Computed values

According to DFT (r2SCAN), a (1 0 1)-oriented Sc2PdAl surface in P4/mmm has an electron work function of 3.60 eV.

At the r²SCAN+rVV10 level, a (1 0 3)-oriented chalcopyrite ZnSnP2 surface in I-42d shows a γ_surf of 1.05 J m-2.

According to DFT (r2SCAN), SrSn2O5 in Cmce has an atomic volume of 13.7 Å³ per atom.

At the r²SCANh level, SrNb2O6 in Pnma (remark: without LO-TO splitting) shows a highest Γ-point phonon frequency of 897 cm⁻¹.

According to DFT (r2SCAN), CsCl-type TiTc has a net magnetic moment μ of 0.00 Bohr magnetons per atom.

At the DFT (r2SCAN) level, Hf3SnO8 in P-1 (temperature: 300) shows a c-axis lattice thermal conductivity at 300 K from the Boltzmann transport equation with r2SCAN of 6.91 W m-1 K-1.

According to DFT (r2SCAN), a (1 1 -1)-oriented SrPbO2 surface in C2/c has an ionization potential (IP) of 4.64 eV.

According to DFT (r2SCAN), In3Te2 in R-3m has a bulk modulus K of 33 GPa.

According to hybrid DFT (HSE06), LaBiS3 in P21/m has a computed band gap of 1.95 eV.

At the r²SCAN's bands fitted to HSE06's (with spin-orbit coupling) level, K2Te3 in Pnma (temperature: 600, bands: hse06, doping: 19) shows a HSE06+SOC band gap of the bands used (negative for band overlap) of 1.22 eV.

According to DFT (r2SCAN), the (121) surface of Be2SnSiSb4 in I-4 has a γ_surf of 0.70 J m-2.

At the DFT (r2SCAN) level, LiPu4Ir3 in I4/mcm shows an E_form of -0.58 eV/atom.

According to DFT (r2SCAN), Sr3CoIrO6 in R-3c (remark: the magnetic order is undecided) has a maximum magnetic moment on an individual atom of 2.64 μ_B, a magnetisation μ0M of 0.32 T and a FM stabilisation energy against the most favourable competing order of -1 meV per magnetic atom. Experimentally, Sr3CoIrO6 (R-3c) has an ordered moment of 3.6 μB (for Co, 4 K, neutron powder diffraction).

According to r²SCAN with the gap of HSE06, with independent particles, WO3 in Pbcm has a highest principal refractive index n_max (λ → ∞) of 2.28 and an effective single-oscillator energy of 6.3 eV.

According to DFT (r2SCAN), Li2Ni3Zn4 in P-3m1 has a mass density of 7.03 g cm⁻³, an E_hull (compound itself excluded from the hull) of 40 meV per atom, an atomization energy per atom of 2.74 eV/atom and a density of states at the Fermi energy of 0.43 per eV per atom.

According to r²SCAN with the coupling to phonons, Ti10Ge3As3 in P-62m has a linear specific heat coefficient γel (r2SCAN, incl. any SOC correction) of 30.55 mJ/(mol K²).